First-principles data

According to BEEF-vdW, B1 Cu1 Ti1 in Cmcm, orthorhombic has a volume per atom of 11.1 Å³ per atom. According to HSE, Cd1 Pb2 Sn1 Te4 in R-3m, rhombohedral has a volume per atom of 32.2 Å³ per atom. At the r²SCAN level, Be2 Cd3 S1 Te4 in Imm2, orthorhombic (under 6 GPa) shows a volume per atom of 24.9 Å³ per atom. At the optPBE-vdW level, Cu2 Sr1 in Fd-3m, cubic shows a volume per atom of 20.2 Å³ per atom. According to TM, Ag2 Ge1 Mg1 Te4 in I-42m, tetragonal has a volume per atom of 31.1 Å³ per atom. According to GGA-PBEsol, Pt3 Ta2 in Fmmm, orthorhombic has a volume per atom of 15.7 Å³ per atom. According to GGA-PBEsol, Ge1 Ni3 Zn3 in R-3m, rhombohedral has a volume per atom of 12.8 Å³ per atom. At the r²SCAN level, Al4 As1 P3 in I-42m, tetragonal (uniaxial strain ε = +1.2% along [001]) shows a volume per atom of 21.1 Å³ per atom. At the r2SCAN+SOC level, C2 Ge2 Pb3 Sn1 in Pmm2, orthorhombic shows a volume per atom of 24.1 Å³ per atom. According to r²SCAN, BiGaF6 in R-3 has a volume per atom of 14.5 Å³ per atom. As measured, LuVO4 (I41/amd) at ambient pressure has a volume of 12.80 Å³/atom (298 K, diffraction). According to SevenNet-l3i5 (machine-learned potential), scheelite LuVO4 (under 10 GPa) has a volume per atom of 10.9 Å³ per atom. According to GGA-PBEsol, Cd1 Li1 Rb1 Te2 in I-4m2, tetragonal has a volume per atom of 31.2 Å³ per atom.